tetragonal AlAg6Co in P4/mmm | DFT (r2SCAN) (remark: not the ground state) | atomic volume 16.4 Å³ per atom
Zr4NiPtGe2Si2 in Cm | hybrid DFT (HSE06) | atomic volume 16.8 Å³ per atom
trigonal PtNbSe2Te2 in P-3m1 | rVV10 | atomic volume 25.1 Å³ per atom
cubic NbSrO3, under 5 GPa | DFT (r2SCAN) | atomic volume 12.8 Å³ per atom; vs observed: NbSrO3 (Pnma) at ambient pressure: volume = 13.07 Å³/atom (diffraction)
tetragonal Al4Pd5Hf in P4/mmm | r2SCAN+SOC | atomic volume 14.9 Å³ per atom
trigonal CrNaSe2 in P-3m1 | DFT-PBEsol | atomic volume 20.3 Å³ per atom; vs observed: CrNaSe2 (R-3m): volume = 20.34 Å³/atom (4 K, diffraction)
monoclinic Zn2Co2Ce3 in C2/m, under 3 GPa | DFT-PBEsol | atomic volume 18.2 Å³ per atom
perovskite ZnKF3 in Pm-3m | PET-OMat-S (machine-learned potential) | atomic volume 14.1 Å³ per atom; vs observed: volume = 13.29 Å³/atom (diffraction)